{"formula": "magnesium tin nitride", "sg": "#166", "xc": "r2SCAN", "calculated minimum direct band gap [eV]": 2.71, "calculated band gap including spin-orbit coupling [eV]": 2.50, "expt.": "MgSnN2 (alloy, Fm-3m): band gap = 2.3 eV"}
{"formula": "Ca3Zr2Ta2O12", "sg": "#2", "xc": "HSE06", "calculated minimum direct band gap [eV]": 4.79, "calculated band gap including spin-orbit coupling [eV]": 4.74}
{"formula": "Rb3Ba2W2O8(AsO4)", "sg": "#2", "xc": "r2SCAN0", "calculated minimum direct band gap [eV]": 6.50, "mass density [g/cm³]": 4.64}
{"formula": "C29H4", "sg": "#2", "xc": "HSE06", "calculated minimum direct band gap [eV]": 0.20}
{"formula": "Zn2BeSi3N6", "sg": "#33", "xc": "HSE06", "calculated minimum direct band gap [eV]": 5.65, "mass density [g/cm³]": 4.42, "E_hull (compound itself excluded from the hull) [meV/atom]": 37}
{"formula": "GdSiBO5", "sg": "#144", "xc": "HSE06", "calculated minimum direct band gap [eV]": 7.16, "calculated band gap including spin-orbit coupling [eV]": 7.00}
{"formula": "AlSb3O6", "sg": "P21", "xc": "HSE06", "calculated minimum direct band gap [eV]": 3.60}
{"formula": "RbPrS2", "sg": "#166", "xc": "HSE06", "remark": "4f levels left out", "calculated minimum direct band gap [eV]": 3.57}
{"formula": "double perovskite Sr2CaWO6", "sg": "#14", "xc": "HSE06", "calculated minimum direct band gap [eV]": 4.75, "calculated band gap including spin-orbit coupling [eV]": 4.66, "mass density [g/cm³]": 5.94, "E_hull (compound itself excluded from the hull) [meV/atom]": -36, "expt.": "band gap = 3.51 eV (double perovskite, powder, optical gap quoted from earlier work)"}
{"formula": "Hg2AuAlTe4", "sg": "#121", "xc": "HSE06", "calculated minimum direct band gap [eV]": 0.52}
{"formula": "Be3MoN4", "sg": "#215", "xc": "HSE06", "calculated minimum direct band gap [eV]": 3.79, "calculated band gap including spin-orbit coupling [eV]": 3.77}
{"formula": "Ag2FeSnS4", "sg": "#82", "xc": "r2SCAN", "calculated minimum direct band gap [eV]": 0.45}
{"formula": "NaAgGaAlO4", "sg": "#156", "xc": "HSE06", "calculated minimum direct band gap [eV]": 4.42}
{"formula": "LuSb3O6", "sg": "R-3", "xc": "r2SCANh", "calculated minimum direct band gap [eV]": 3.77, "calculated band gap including spin-orbit coupling [eV]": 3.60, "mass density [g/cm³]": 6.61, "E_hull (compound itself excluded from the hull) [meV/atom]": 123}
{"formula": "Cs3In2BiAs2", "sg": "#64", "xc": "HSE06", "calculated minimum direct band gap [eV]": 0.81, "calculated band gap including spin-orbit coupling [eV]": 0.57}
{"formula": "Cu2Pt3O8", "sg": "C2/m", "xc": "r2SCAN+U", "calculated minimum direct band gap [eV]": 0.45}
{"formula": "BaBe3O4", "sg": "P-62c", "xc": "HSE06", "calculated minimum direct band gap [eV]": 5.97, "calculated band gap including spin-orbit coupling [eV]": 5.87}
{"formula": "Ga2GeO5", "sg": "#57", "xc": "HSE06", "calculated minimum direct band gap [eV]": 4.45}
{"formula": "HfGeI6", "sg": "#146", "xc": "HSE06", "calculated minimum direct band gap [eV]": 2.85}
{"formula": "Ba4SrO5", "sg": "#87", "xc": "HSE06", "calculated minimum direct band gap [eV]": 3.49}
{"formula": "α-bismuth niobate", "xc": "HSE06", "calculated minimum direct band gap [eV]": 4.47, "calculated band gap including spin-orbit coupling [eV]": 4.10, "expt.": "optical gap = 3.08 eV (at an unstated temperature, by diffuse reflectance, on a polycrystal); BiNbO4 (P-1): optical gap = 3.36 eV (at an unstated temperature, by diffuse reflectance, on a polycrystal)"}
{"formula": "Zn10Si9As4P12Te4", "sg": "#82", "xc": "r2SCANh", "calculated minimum direct band gap [eV]": 1.94, "calculated band gap including spin-orbit coupling [eV]": 1.82, "mass density [g/cm³]": 4.24, "E_hull (compound itself excluded from the hull) [meV/atom]": 48}
{"formula": "nitric acid monohydrate", "sg": "#33", "xc": "HSE06", "calculated minimum direct band gap [eV]": 5.91}
{"formula": "Mg2As2Te2S3", "sg": "#164", "xc": "HSE06+D3", "calculated minimum direct band gap [eV]": 1.72, "mass density [g/cm³]": 4.88, "E_hull (compound itself excluded from the hull) [meV/atom]": 58}
{"formula": "BeZr6Cl12", "sg": "#2", "xc": "HSE06", "calculated minimum direct band gap [eV]": 1.70}
{"formula": "CuAu-ordered copper indium telluride", "xc": "HSE06", "calculated minimum direct band gap [eV]": 0.82, "expt.": "CuInTe2 (I-42d): band gap = 0.95 eV"}
{"formula": "Ac3Au3Sb4", "sg": "#220", "xc": "HSE06", "calculated minimum direct band gap [eV]": 1.01, "calculated band gap including spin-orbit coupling [eV]": 0.76}
{"formula": "Cs2CdSn", "sg": "#63", "xc": "HSE06", "calculated minimum direct band gap [eV]": 0.57}
{"formula": "SiTeSe", "sg": "#24", "xc": "HSE06", "calculated minimum direct band gap [eV]": 2.01, "calculated band gap including spin-orbit coupling [eV]": 1.92}
{"formula": "ZnGaSbTe", "sg": "#160", "xc": "HSE06", "calculated minimum direct band gap [eV]": 1.31}
{"formula": "IrTaO4", "sg": "#113", "xc": "HSE06", "calculated minimum direct band gap [eV]": 2.74}
{"formula": "TlNbSe3", "sg": "#19", "xc": "HSE06", "calculated minimum direct band gap [eV]": 0.66}